Calculated properties

| Crystal | Space group | System | experimental value | Method | Remark | E_form [eV atom⁻¹] |
|---|---|---|---|---|---|---|
| O5Ta2 | Cmmm, No. 65 | - | O5Ta2 (phase not stated): formation enthalpy = -2040 kJ/mol, or -3.02 eV/atom (298 K) | LDA | doubtful: it includes the strain energy of another functional's geometry | -3.18 |
| ordered In0.25Ga0.75Se | Cm, No. 8 | isolated sheet, 1 monolayer | - | PET-OMat-S+D3(BJ) (machine-learned potential) | - | -0.47 |
| ordered Sn0.5Ge0.5 | R-3m, No. 166 | - | - | RPBE | doubtful: it includes the strain energy of another functional's geometry | 0.07 |
| F3MgN3Pd2Pt | Pm, No. 6 | - | - | PBE | - | -0.46 |
| AlB3Sb4 | P-43m | - | - | MACE-MPA-0 (machine-learned potential) | - | 0.34 |
| MnP-type GePt | - | - | formation enthalpy = -91 kJ/mol (by direct synthesis calorimetry) | SevenNet-l3i5 (machine-learned potential) | - | -0.49 |
| InO6Sc3 | R3, No. 146 | - | - | PBE | doubtful: it includes the strain energy of another functional's geometry | -3.01 |
| Co2Si2VZr | Pmn2_1, No. 31 | - | - | LDA | doubtful: it includes the strain energy of another functional's geometry | -0.69 |
| ordered AlP0.5As0.5 | Pmc2_1, No. 26 | - | - | MACE-MPA-0 (machine-learned potential) | - | -0.55 |
| AuCuSn2 | P-3m1, No. 164 | - | - | PET-MAD-S 1.6 (machine-learned potential) | - | -0.07 |
| AlAsInP | P3m1, No. 156 | - | - | r2SCAN+D3(BJ) | doubtful: it includes the strain energy of another functional's geometry | -0.49 |
| Al3InP2O10 | P1 | - | - | PBE | doubtful: it includes the strain energy of another functional's geometry | -2.35 |
| ScGa3O6 | R3 | - | - | PBEsol | - | -2.33 |
| ordered AlSb0.75As0.25 | P-43m, No. 215 | - | - | PBEsol | - | -0.17 |
| GeSi2N4 | P21/m | - | - | PET-OMat-S (machine-learned potential) | - | -0.80 |
| BiSbTe3 | P2/m, No. 10 | - | - | r2SCAN+rVV10 | doubtful: it includes the strain energy of another functional's geometry | -0.19 |